Computed values

At the DFT (PBE) level, ordered Na<sub>0.5</sub>Li<sub>0.5</sub>Ta<sub>0.5</sub>Nb<sub>0.5</sub>O<sub>3</sub> (R3, rhombohedral) shows a computed electronic band gap of 4.2 eV.
At the HSE03 level, ordered MoS<sub>0.75</sub>Te<sub>1.25</sub> (Cm, monoclinic) (-3.6% axial strain in the [010] direction) shows a computed electronic band gap of 0.7 eV.
At the HSEsol level, ordered W<sub>0.75</sub>Mo<sub>0.25</sub>SSe (P3m1, trigonal) ((0001) biaxial strain, ε = -3%) shows a computed electronic band gap of 1.3 eV.
According to HSE06 hybrid DFT, Zr3Nb2Cr3N8 (Pm) has a computed electronic band gap of 0.0 eV.
According to r2SCAN meta-GGA, the barium yttrium indium selenide Ba<sub>2</sub>YInSe<sub>5</sub> (Cmc2<sub>1</sub>, orthorhombic) ((001) biaxial strain, ε = +4.5%) has a computed electronic band gap of 1.3 eV. Measurements on unstrained Ba2YInSe5 (Cmc21) find a band gap of 2.31 eV (powder, diffuse reflectance).
At the GW (G0W0@PBE) level, BeZnS2 (P3m1) (+3% biaxial strain in the (0001) plane) shows a computed electronic band gap of 4.3 eV.
At the PBE0@PBE level, MgGeN2 (R-3m) shows a computed electronic band gap of 4.1 eV. In experiments on MgGeN2 (Pna21), the band gap is 4.28 eV (film, optical transmittance).
According to r²SCAN+D4, neighborite (sodium magnesium fluoride) has a computed electronic band gap of 8.0 eV.